{"formula": "C1 Ca2 Cl2 N2", "sg": "No. 12", "xc": "r²SCAN", "theoretical density [g/cm³]": 2.472, "mean nearest-neighbour distance [Å]": 2.047, "unit-cell edge length a [Å]": 9.368, "lattice constant b [Å]": 3.989, "cell parameter along the c axis [Å]": 6.941, "β (conventional cell) [degrees]": 98.25}
{"formula": "OsOI2", "sg": "Immm", "xc": "r2SCAN+D3(BJ)", "theoretical density [g/cm³]": 7.732, "mean nearest-neighbour distance [Å]": 2.296, "unit-cell edge length a [Å]": 3.744, "lattice constant b [Å]": 4.030, "cell parameter along the c axis [Å]": 13.09, "mean I-site bond distance (CN = 2) [Å]": 2.720}
{"formula": "In2 Sr1", "sg": "No. 129", "xc": "r²SCAN", "theoretical density [g/cm³]": 5.600, "mean nearest-neighbour distance [Å]": 3.215, "unit-cell edge length a [Å]": 4.857, "cell parameter along the c axis [Å]": 7.975, "mean In-site bond distance (CN = 4) [Å]": 3.074}
{"formula": "Ge1 Hf1 Ni2", "sg": "No. 194", "xc": "r²SCAN", "theoretical density [g/cm³]": 10.93, "mean nearest-neighbour distance [Å]": 2.479, "unit-cell edge length a [Å]": 4.012, "cell parameter along the c axis [Å]": 8.030, "mean Hf-site bond distance (CN = 8) [Å]": 2.673}
{"formula": "Au2 Sc1 Zr1", "sg": "No. 99", "xc": "r²SCAN", "theoretical density [g/cm³]": 11.06, "mean nearest-neighbour distance [Å]": 2.847, "average distance between Zr and its 14 nearest neighbours [Å]": 3.192, "average distance between Sc and its 14 nearest neighbours [Å]": 3.183}
{"formula": "ordered Ba₀.₃₇₅Sr₀.₆₂₅Ge₂", "sg": "No. 6", "xc": "PBEsol", "theoretical density [g/cm³]": 5.111, "mean nearest-neighbour distance [Å]": 2.795, "unit-cell edge length a [Å]": 8.930, "lattice constant b [Å]": 6.585, "cell parameter along the c axis [Å]": 11.12, "β (conventional cell) [degrees]": 90.19}
{"formula": "ordered Al₀.₂Ga₀.₈P₀.₈Sb₀.₂", "sg": "No. 160", "xc": "r²SCAN", "theoretical density [g/cm³]": 4.181, "mean nearest-neighbour distance [Å]": 2.384, "unit-cell edge length a [Å]": 3.951, "cell parameter along the c axis [Å]": 48.60, "mean Al-site bond distance (CN = 4) [Å]": 2.464}
{"formula": "FrGe2F5", "sg": "I4/mmm", "xc": "r²SCAN", "theoretical density [g/cm³]": 5.590, "mean nearest-neighbour distance [Å]": 2.303, "unit-cell edge length a [Å]": 4.403, "cell parameter along the c axis [Å]": 14.20, "mean Ge-site bond distance (CN = 5) [Å]": 2.207}
{"formula": "ordered Cd₀.₅Zn₀.₅S₀.₂₅Se₀.₇₅", "sg": "No. 38", "xc": "HSE06", "theoretical density [g/cm³]": 5.170, "mean nearest-neighbour distance [Å]": 2.475, "unit-cell edge length a [Å]": 4.132, "lattice constant b [Å]": 8.222, "cell parameter along the c axis [Å]": 11.81, "average distance between Se and its 4 nearest neighbours [Å]": 2.558}
{"formula": "C2 V2 Zr1", "sg": "No. 71", "xc": "r²SCAN", "theoretical density [g/cm³]": 5.854, "mean nearest-neighbour distance [Å]": 2.072, "unit-cell edge length a [Å]": 3.113, "lattice constant b [Å]": 3.996, "cell parameter along the c axis [Å]": 9.900, "mean Zr-site bond distance (CN = 4) [Å]": 2.300}
{"formula": "Ge1 Hf1", "sg": "No. 62", "xc": "r²SCAN", "theoretical density [g/cm³]": 11.48, "mean nearest-neighbour distance [Å]": 2.682, "unit-cell edge length a [Å]": 6.957, "lattice constant b [Å]": 3.920, "cell parameter along the c axis [Å]": 5.327, "average distance between Ge and its 9 nearest neighbours [Å]": 2.769, "measured": "a = 7.066 Å (polycrystal, powder X-ray diffraction, on the paper's own axes)"}
{"formula": "Cu5 Mg1", "sg": "No. 191", "xc": "r²SCAN", "theoretical density [g/cm³]": 6.977, "mean nearest-neighbour distance [Å]": 2.487, "unit-cell edge length a [Å]": 4.817, "cell parameter along the c axis [Å]": 4.051, "mean Mg-site bond distance (CN = 6) [Å]": 2.781}
{"formula": "platinum diphosphide", "sg": "No. 15", "xc": "r²SCAN", "theoretical density [g/cm³]": 8.435, "mean nearest-neighbour distance [Å]": 2.256, "unit-cell edge length a [Å]": 7.006, "lattice constant b [Å]": 5.825, "cell parameter along the c axis [Å]": 5.830, "β (conventional cell) [degrees]": 121.7, "measured": "PtP2 (Pa-3): density 9.01 g/cm³ (298 K)"}
{"formula": "Cl2 I1 Li1", "sg": "No. 194", "xc": "r²SCAN", "theoretical density [g/cm³]": 3.105, "mean nearest-neighbour distance [Å]": 2.597, "unit-cell edge length a [Å]": 4.064, "cell parameter along the c axis [Å]": 15.31, "mean Li-site bond distance (CN = 6) [Å]": 2.659}
{"formula": "Ba4 Mg1", "sg": "No. 87", "xc": "r²SCAN", "theoretical density [g/cm³]": 3.388, "mean nearest-neighbour distance [Å]": 3.742, "unit-cell edge length a [Å]": 11.24, "cell parameter along the c axis [Å]": 4.450, "mean Mg-site bond distance (CN = 8) [Å]": 3.742}
{"formula": "Pd1 Rh2", "sg": "No. 71", "xc": "r²SCAN", "theoretical density [g/cm³]": 12.26, "mean nearest-neighbour distance [Å]": 2.685, "unit-cell edge length a [Å]": 2.725, "lattice constant b [Å]": 3.815, "cell parameter along the c axis [Å]": 8.137, "mean Pd-site bond distance (CN = 12) [Å]": 2.716}
{"formula": "Bi1 Ga1 O6 Se1", "sg": "No. 149", "xc": "r²SCAN", "theoretical density [g/cm³]": 6.963, "mean nearest-neighbour distance [Å]": 1.889, "unit-cell edge length a [Å]": 5.009, "cell parameter along the c axis [Å]": 4.979, "mean Se-site bond distance (CN = 6) [Å]": 1.809}
{"formula": "Mg1 S4 Tl2", "sg": "No. 166", "xc": "r2SCAN+D3(BJ)", "theoretical density [g/cm³]": 5.416, "mean nearest-neighbour distance [Å]": 2.506, "unit-cell edge length a [Å]": 3.949, "cell parameter along the c axis [Å]": 38.23, "mean first-shell distance at the S site [Å]": 2.569}
{"formula": "layered lithium cobalt oxide", "sg": "No. 166", "xc": "PBEsol", "theoretical density [g/cm³]": 5.149, "mean nearest-neighbour distance [Å]": 1.951, "unit-cell edge length a [Å]": 2.815, "cell parameter along the c axis [Å]": 13.80, "mean Co-site bond distance (CN = 6) [Å]": 1.908, "measured": "density 5.1 g/cm³, a = 2.814, c = 14.052 Å (α-NaFeO2 type)"}
{"formula": "Al1 As7 In6", "sg": "No. 119", "xc": "r²SCAN", "theoretical density [g/cm³]": 5.329, "mean nearest-neighbour distance [Å]": 2.607, "unit-cell edge length a [Å]": 4.276, "cell parameter along the c axis [Å]": 42.28, "mean As-site bond distance (CN = 4) [Å]": 2.618}
{"formula": "TiWCrC3", "sg": "P3m1", "xc": "r²SCAN", "theoretical density [g/cm³]": 8.986, "mean nearest-neighbour distance [Å]": 2.131, "unit-cell edge length a [Å]": 3.046, "cell parameter along the c axis [Å]": 7.353, "mean Cr-site bond distance (CN = 6) [Å]": 2.114}
{"formula": "Ca4SSe3", "sg": "Cmmm", "xc": "r²SCAN", "theoretical density [g/cm³]": 3.514, "mean nearest-neighbour distance [Å]": 2.920, "unit-cell edge length a [Å]": 8.311, "lattice constant b [Å]": 11.75, "cell parameter along the c axis [Å]": 4.154, "mean Ca-site bond distance (CN = 6) [Å]": 2.938}
{"formula": "Mg5 Sn2 Ti1", "sg": "No. 21", "xc": "r²SCAN", "theoretical density [g/cm³]": 3.980, "mean nearest-neighbour distance [Å]": 3.048, "unit-cell edge length a [Å]": 6.217, "lattice constant b [Å]": 8.863, "cell parameter along the c axis [Å]": 6.160, "mean Sn-site bond distance (CN = 12) [Å]": 3.108}
{"formula": "Co3PdMn4", "sg": "Im-3m", "xc": "r²SCAN", "theoretical density [g/cm³]": 8.377, "mean nearest-neighbour distance [Å]": 2.530, "unit-cell edge length a [Å]": 5.842, "mean Pd-site bond distance (CN = 8) [Å]": 2.530}
{"formula": "V4CoZn", "sg": "P4/mmm", "xc": "r²SCAN", "theoretical density [g/cm³]": 7.119, "mean nearest-neighbour distance [Å]": 2.514, "unit-cell edge length a [Å]": 2.536, "cell parameter along the c axis [Å]": 11.90, "mean Co-site bond distance (CN = 12) [Å]": 2.507}
{"formula": "Ta3In3Al2", "sg": "P-62m", "xc": "r²SCAN", "theoretical density [g/cm³]": 10.47, "mean nearest-neighbour distance [Å]": 2.821, "unit-cell edge length a [Å]": 7.543, "cell parameter along the c axis [Å]": 3.029, "mean Ta-site bond distance (CN = 12) [Å]": 2.951}
{"formula": "Yb6LuScO2", "sg": "Fm-3m", "xc": "r²SCAN", "theoretical density [g/cm³]": 9.205, "mean nearest-neighbour distance [Å]": 2.643, "unit-cell edge length a [Å]": 9.765, "mean Yb-site bond distance (CN = 2) [Å]": 2.441}
{"formula": "Ir1 O4 Rb4", "sg": "No. 12", "xc": "r²SCAN", "theoretical density [g/cm³]": 5.146, "mean nearest-neighbour distance [Å]": 2.322, "unit-cell edge length a [Å]": 9.687, "lattice constant b [Å]": 6.519, "cell parameter along the c axis [Å]": 6.380, "β (conventional cell) [degrees]": 106.7}
{"formula": "Hf1 P1 Rh1", "sg": "No. 216", "xc": "r²SCAN", "theoretical density [g/cm³]": 9.944, "mean nearest-neighbour distance [Å]": 2.568, "unit-cell edge length a [Å]": 5.931, "mean P-site bond distance (CN = 4) [Å]": 2.568}
{"formula": "In2 S3 Sn1 Te2", "sg": "No. 1", "xc": "PBEsol", "theoretical density [g/cm³]": 4.279, "mean nearest-neighbour distance [Å]": 2.511, "unit-cell edge length a [Å]": 6.396, "lattice constant b [Å]": 7.130, "cell parameter along the c axis [Å]": 7.254, "average distance between S and its 2 nearest neighbours [Å]": 2.458}
{"formula": "Os1 S1 Sb1", "sg": "No. 14", "xc": "r²SCAN", "theoretical density [g/cm³]": 10.21, "mean nearest-neighbour distance [Å]": 2.424, "unit-cell edge length a [Å]": 6.243, "lattice constant b [Å]": 6.164, "cell parameter along the c axis [Å]": 6.252, "β (conventional cell) [degrees]": 111.5, "measured": "density 10.35 g/cm³ (arsenopyrite type, 298 K, X-ray density)"}
{"formula": "ordered AlAs₀.₈Sb₀.₂", "sg": "No. 119", "xc": "r²SCAN", "theoretical density [g/cm³]": 3.832, "mean nearest-neighbour distance [Å]": 2.489, "unit-cell edge length a [Å]": 4.089, "cell parameter along the c axis [Å]": 28.85, "mean Al-site bond distance (CN = 4) [Å]": 2.503}